DFT results

Crystal; Space group; System; Theory; Remark; Result; experimental value
WC; Cmcm; -; r2SCAN; doubtful: it includes the strain energy of another functional's geometry; formation energy 0.34 eV/atom; WC (simple hexagonal, P-6m2): formation enthalpy -37.5 kJ/mol, or -0.194 eV/atom (298 K)
Ti-Ta-Nb-Al compound TiTaNbAl₉; #8; -; PET-OMAD-S (machine-learned potential); -; mean atomic volume 15.6 Å3/atom; -
tantalum vanadium carbide Ta₂VC₃; #71; -; r2SCAN; -; formation energy -0.66 eV/atom; -
K3B2Ta3O12; P-62m; -; r2SCAN; -; "a 8.814 Å; unit-cell parameter c 3.909 Å; ρ_calc 5.516 g/cm^3; ⟨dNN⟩ 1.842 Å; mean nearest-neighbour (NN) distance of tantalum for a coordination number of 6 1.979 Å"; a = 8.782, c = 3.899 Å (diffraction), density 5.61 g/cm³ (single crystal, measured density)
In2SeS; R3m; sheet, 4 layers; PBE+D3(BJ); -; harmonic average of the effective mass of holes over crystal directions 2.323 m_e; -
WMoSe₂Te₂; #44; -; PET-MAD-S 1.6+D3(BJ) (machine-learned potential); -; "G_VRH 25.88 GPa; isotropic Young's modulus in the Voigt–Reuss–Hill (VRH) scheme 63.33 GPa; Poisson's ratio (Voigt–Reuss–Hill average) 0.224"; -
MoCrSi2; P21; (001) surface, 4.7 Å film; r2SCAN; -; E_vac − EF 4.07 eV; -
PbSiGe₃C₅; #160; -; PBEsol; -; mean atomic volume 12.7 Å3/atom; -
InAlCTe; #160; -; MACE-MPA-0 (machine-learned potential); doubtful: it relaxed to a cell whose proportions differ from the given one's by over 8%; lowest ω_opt(Γ) (< 0 if imaginary) 65.27 cm^-1; -
hafnium vanadium nitride HfVN₂; #187; (112̄0)-oriented surface, film thickness 4.4 Å; PBE; -; density of states within about 0.2 eV of the Fermi energy 0.802 states/eV per atom; -
Au-Cd compound AuCd; -; (112̄0) slab, about 8 Å thick, with lithium in place of the outermost cadmium; PBEsol; -; E_vac − EF 3.81 eV; -
ordered ZnS₀.₈₇₅Se₀.₁₂₅; #156; lithium-on-zinc substitution (Li_Zn) (site 4 of 8), 12.5% Li-doped; PBEsol+U; doubtful; "net μ_spin per cell 0.250 μ_B; maximum spin magnetic moment on a single atom 0.143 μ_B"; -
Co₃NiSiGe; #6; -; PBE; -; "density of states within about 0.4 eV of the Fermi energy 0.851 states/eV per atom; spin polarization near the Fermi level -26.85 %; maximum spin magnetic moment on a single atom 0.774 μ_B"; -
titanium mercury carbide Ti₂HgC₂; #99; neutral interstitial carbon (Cᵢ), supercell size: 40 atoms; PBE; -; density of states within about 0.4 eV of the Fermi energy 0.337 states/eV per atom; -
6R-TaS₂; #160; two-dimensional structure, number of layers: 1; PBE+D3(BJ); -; density of states within about 0.2 eV of the Fermi energy 0.492 states/eV per atom; -
Zn4S3Se; Amm2; -; PBEsol; -; formation energy -0.77 eV/atom; -